tetragonal TaNbCo<sub>3</sub>Al<sub>3</sub> (P4mm, no. 99) by PBEsol => cell length a 3.835 Å, c-axis length 7.401 Å, theoretical density 8.109 g/cm3, mean NN distance 2.495 Å, average distance between Ta and its 4 nearest neighbours 2.408 Å
orthorhombic GaB<sub>4</sub>As<sub>5</sub> (Imm2, no. 44) by PBEsol+D3(BJ) => directionally averaged hole effective mass (harmonic mean) 0.268 m_e
HfTaS2Se2 (#156), neutral sulfur on the selenium site (next to 3 Hf), 24 atoms/cell by optB88-vdW => N(E) within ~0.4 eV of E<sub>F</sub> 0.353 states/eV per atom
tetragonal Ni<sub>5</sub>AsTe<sub>2</sub> (I4/mmm, no. 139) by r²SCAN+rVV10 => ΔH<sub>f</sub> -0.19 eV/atom
triclinic ordered Sn<sub>0.4</sub>Ge<sub>0.2</sub>Si<sub>0.4</sub> (P-1, no. 2), Bi<sub>Sn</sub> center (next to 1 Ge, 2 Si and 1 Sn), 1 in 12 by optB88-vdW => N(E) within ~0.4 eV of E<sub>F</sub> 0.175 states/eV per atom
(001)-oriented cubic CdHfF<sub>6</sub> surface (Fm-3m, no. 225), 4.2 Å film by PBEsol => surface energy γ 0.34 J/m²
monoclinic Ba<sub>2</sub>CuSi<sub>2</sub>O<sub>7</sub> by HSE06 (remark: doubtful) => calculated widest gap in the density of states around E<sub>F</sub> 3.657 eV
hexagonal Ba<sub>4</sub>Nb<sub>2</sub>O<sub>9</sub> (P6<sub>3</sub>/m, no. 176), Ta<sub>Nb</sub> center, 1 in 4 by r2SCAN => cell length a 6.091 Å, c-axis length 16.55 Å, doped-site bond distance d<sub>avg</sub>, averaged over the 3 nearest neighbours 1.896 Å, relative change in volume per atom 0.032 %
HfPt2O6 (P-31m) by r²SCANh => calculated widest gap in the density of states around E<sub>F</sub> 2.921 eV, calculated ε(lowest unoccupied) − ε(highest occupied) 2.921 eV
AsSeCl (P3m1) by PET-OMAD-S+D3(BJ) (machine-learned potential) => ΔH<sub>f</sub> -0.42 eV/atom
In2PAs (P-6m2), (11-20) surface, 5.8 Å film by r2SCAN => calculated energy gap 0.00 eV
orthorhombic Mg<sub>2</sub>In<sub>5</sub>Bi (Pbam, no. 55) by r2SCAN => N(E) within ~0.4 eV of E<sub>F</sub> 0.416 states/eV per atom
tetragonal Ti<sub>2</sub>WGe<sub>2</sub> (P4/mbm, no. 127) by PET-OMat-S (machine-learned potential) => cell volume per atom 15.7 Å3/atom
trigonal La<sub>3</sub>P<sub>2</sub>S (P-3m1, no. 164), Va<sub>P</sub> (q = 0) center, 54-atom cell by LDA => N(E) within ~0.4 eV of E<sub>F</sub> 0.350 states/eV per atom
hexagonal AuCu<sub>6</sub>Sn<sub>5</sub> (P-6m2, no. 187), Va<sub>Sn</sub> (q = 0) center (site 3 of 3), 36-atom cell by PBEsol => N(E) within ~0.4 eV of E<sub>F</sub> 0.373 states/eV per atom
trigonal ordered InP<sub>0.375</sub>As<sub>0.625</sub> (P3m1, no. 156), Va<sub>As</sub> (q = 0) center (site 2 of 5), 48-atom cell by HSE03 (remark: doubtful) => total spin magnetic moment of the cell 0.964 Bohr magnetons
monoclinic CsC<sub>2</sub>O<sub>2</sub> (C2/m, no. 12) by r2SCAN => cell length a 11.11 Å, b-axis lattice constant 7.018 Å, c-axis length 4.837 Å; vs measured: a = 11.177, b = 7.045, c = 4.742 Å (295 K, X-ray powder diffraction, on the paper's own axes)
TiIrZn2 (F-43m), (110) surface, 10.8 Å film by optPBE-vdW (remark: doubtful: it includes the strain energy of another functional's geometry) => surface energy γ 1.58 J/m²
monoclinic Zr<sub>8</sub>C<sub>4</sub>O<sub>3</sub> (C2/m, no. 12) by r2SCAN => N(E) within ~0.4 eV of E<sub>F</sub> 0.332 states/eV per atom
K2LiInAs2 (Cmce), (110) surface, 4.9 Å film by HSE12s => electron affinity (EA) 2.36 eV
trigonal Li<sub>6</sub>Sn<sub>2</sub>SiF<sub>18</sub> (P3, no. 143) by optB88-vdW (remark: doubtful) => directionally averaged hole effective mass (harmonic mean) 7.117 m_e
rhombohedral Sr<sub>2</sub>TeBr<sub>2</sub> (R-3m, no. 166) by rVV10 => directionally averaged hole effective mass (harmonic mean) 0.669 m_e, Voigt–Reuss–Hill shear modulus 10.42 GPa, Hill Young's modulus E<sub>H</sub> 26.78 GPa, single-crystal elastic constant C11 45.36 GPa, single-crystal elastic constant C12 13.98 GPa
monoclinic TaMo<sub>2</sub>S<sub>3</sub>Se<sub>3</sub> (Cm, no. 8), two-dimensional crystal, 1 layer by r²SCAN+D3(BJ) (remark: doubtful) => work function Φ 5.68 eV
(101)-oriented tetragonal Sn<sub>4</sub>SbAs<sub>2</sub> surface (I-42m, no. 121), 10.5 Å film by LDA (remark: doubtful: it includes the strain energy of another functional's geometry) => surface energy γ 0.64 J/m²
(311)-oriented Cu3Au-type MnPt<sub>3</sub> surface, 5.8 Å film by PBEsol+SOC => work function Φ 5.06 eV
SnSi5 (P3m1), neutral Sn vacancy (site 2 of 2), 36-atom cell by LDA (remark: doubtful: a label or description may not fit the structure that was computed) => N(E) within ~0.4 eV of E<sub>F</sub> 0.167 states/eV per atom
monoclinic KMnF<sub>3</sub> (potassium manganese trifluoride) (P2<sub>1</sub>/m, no. 11), (001) face, 8.8 Å film by HSE06 (remark: not the ground state) => electron affinity (EA) 1.84 eV
orthorhombic Sc<sub>5</sub>Co<sub>2</sub>Ag (Fmmm, no. 69), Cd<sub>Ag</sub> center, 1 in 4 by r2SCAN => N(E) within ~0.4 eV of E<sub>F</sub> 0.951 states/eV per atom
rhombohedral MnFe<sub>3</sub>Si<sub>4</sub> (R3, no. 146), Ga<sub>Si</sub> center (next to 6 Fe, 1 Mn and 6 Si), 1 in 16 by HSE06 => N(E) within ~0.4 eV of E<sub>F</sub> 0.174 states/eV per atom, spin polarization near the Fermi level 40.75 %, total spin magnetic moment of the cell 34.98 Bohr magnetons, max. atomic spin moment m<sub>s</sub> 3.230 Bohr magnetons
(110)-oriented tetragonal TiW<sub>8</sub> surface (I4/mmm, no. 139), 13.4 Å film by PBEsol => work function Φ 4.89 eV
SrCrF5 (C2/c), Cl substituting for F (site 3 of 3), 1 in 20 by r2SCAN => total spin magnetic moment of the cell 12 Bohr magnetons, max. atomic spin moment m<sub>s</sub> 2.524 Bohr magnetons
tetragonal ordered Ga<sub>0.75</sub>Al<sub>0.25</sub>N (I-42m, no. 121), Va<sub>N</sub> (q = 0) center, 32-atom cell by DD-RSH-CAM => calculated widest gap in the density of states around E<sub>F</sub> 2.099 eV, calculated ε(lowest unoccupied) − ε(highest occupied) 0.000 eV, total spin magnetic moment of the cell 1 Bohr magnetons, max. atomic spin moment m<sub>s</sub> 0.112 Bohr magnetons; vs measured: Ga0.75Al0.25N (alloy, amorphous): optical gap = 4.1 eV (film, from transmission cutoff near 300 nm, UV-visible transmission)